First-principles data

r²SCAN+rVV10 predicts that matlockite-type lead bromofluoride has a bulk modulus of 49 GPa.

r2SCAN meta-GGA predicts that Ca2F8Np (I4/mmm, No. 139) has a bulk modulus of 63 GPa.

r2SCAN meta-GGA gives Bi2ClLaO4 (P4/mmm, No. 123) a bulk modulus of 70 GPa.

r2SCAN meta-GGA gives lithium aluminum disulfide (I41/amd, No. 141) a bulk modulus of 64 GPa.

DFT (PBE) gives niobium dioxide (P21/c, No. 14) a bulk modulus of 227 GPa. Measurements on NbO2 (I41/a) find a bulk modulus of 235 GPa.

r2SCAN meta-GGA predicts that B2Re3SiTa3 (P-62m, No. 189) has a bulk modulus of 306 GPa.

r2SCAN meta-GGA gives barium monoxide (R3m, No. 160) a bulk modulus of 74 GPa. Measurements on BaO (Fm-3m) find a bulk modulus of 72 GPa (powder).

r²SCAN+rVV10 gives NaAcTe2 (Fm-3m) a bulk modulus of 44 GPa.

r2SCAN meta-GGA gives FeMnSiV (F-43m, No. 216) a bulk modulus of 279 GPa.

r2SCAN meta-GGA gives CoNiSi2W2 (Ama2, No. 40) (spin polarisation off) a bulk modulus of 296 GPa.

r2SCAN meta-GGA gives C14 Mn2Zr (P63/mmc, No. 194) (spin polarisation off) a bulk modulus of 209 GPa. Experiment gives Mn2Zr (P63/mmc) a bulk modulus of 150 GPa (powder, high-pressure X-ray diffraction).

r2SCAN meta-GGA gives AsNiSc (Pnma, No. 62) a bulk modulus of 138 GPa.

r²SCAN+rVV10 predicts that anticotunnite rubidium sulphide has a bulk modulus of 19 GPa.

r²SCAN+rVV10 gives SbTeTh (P4/nmm, No. 129) a bulk modulus of 76 GPa.

r2SCAN meta-GGA predicts that Cr2GeRu (F-43m, No. 216) has a bulk modulus of 163 GPa.

DFT (PBE) gives Ti2GaN (P63/mmc) a bulk modulus of 158 GPa. As measured, it has a bulk modulus of 189 GPa (powder, synchrotron XRD in a diamond anvil cell to 50 GPa).